Computed values

| Formula | Symmetry | Case | observed | Method | Remark | Calculated band gap [eV] |
|---|---|---|---|---|---|---|
| MoSi2Ti | Pmm2 | - | - | PBE | - | 0.00 |
| ordered Ga1.5Al0.5O3 | R3 | (0001) in-plane biaxial strain of +2% | Ga1.5Al0.5O3 (alloy, monoclinic beta, C2/m): band gap = 5.15 eV (film, XPS energy loss onset) | GW (G0W0 from PBE) | - | 4.42 |
| ordered Mg0.25Zn0.75O | Pm | (010) in-plane biaxial strain of +1.5% | Mg0.25Zn0.75O (alloy, wurtzite, P63mc): band gap = 3.8 eV (film, 300 K, optical absorption) | r2SCAN | - | 1.54 |
| B8CaMg | Pmn21 | - | - | r2SCAN | doubtful: the gap is so narrow that the bands may be crossed or inverted | 0.12 |
| tetragonal strontium zirconate | - | - | - | PBEsol | - | 3.59 |
| Bi2Cu3In3N2 | P4mm | - | - | r2SCAN | - | 0.00 |
| ordered Ga0.5Al0.5Sb | R3m | at 0.5 GPa | - | GW (G0W0 from PBE) | - | 0.74 |
| BaO6PbSnTi | F-43m | ε = +2.4% along [001], all other strain components zero | - | PBE | - | 2.50 |
| CdO2Sn | P4mm | cell parameters taken from SnZnO2 | - | HSE06 | - | 1.03 |
| NbO4Zr | Pmn21 | - | - | PBEsol | - | 0.00 |
| magnesium fluoride | P6222 | - | MgF2 (P42/mnm): band gap = 12.4 eV (reflectance) | PBE0@PBE | - | 9.36 |
| ordered Cd0.5Mg0.5Se | Cm | - | - | LDA | - | 1.14 |
| ordered CdSe0.375Te0.625 | Pm | ε = -3.6% along [010], all other strain components zero | - | HSE03 | - | 0.87 |
| CrSi | P213 | +3% biaxial strain in the (001) plane, other dimensions held | unstrained CrSi (P213): band gap = 0 eV (metallic, no gap) | r2SCAN | - | 0.00 |
| low cristobalite (silica) | - | - | SiO2 (amorphous, fused silica): band gap = 8.9 eV | r2SCAN+D4 | - | 6.43 |
| P2PbSi | R3m | - | - | PBE+rVV10L | doubtful: the gap is so narrow that the bands may be crossed or inverted | 0.13 |
| Mg4Se3Te | Cm | - | - | HSE06@PBE | - | 2.81 |
| CsKTeCl6 | F-43m | +1% uniaxial strain along [110] | - | r2SCAN | - | 2.89 |
| ordered Sn0.25Ge0.75O2 | Pmmm | (001) in-plane biaxial strain of +3% | - | LDA | - | 0.00 |
| AsGaIn3N3 | Amm2 | [001]–[100] shear strain: +4.5% | - | PBEsol | - | 0.00 |
| Al5AuW2 | P4/mmm | +1.5% biaxial (001) strain at constant perpendicular cell length | - | optB88-vdW | - | 0.00 |
| LaLuTa2O8 | C2 | +1% biaxial strain in the (001) plane | - | HSE06@PBE | - | 5.94 |
| ordered ZnS0.5Se0.5 | R3m | - | - | LDA | - | 1.28 |
| Ge2SbScTe5 | P3m1 | - | - | HSEsol | - | 0.69 |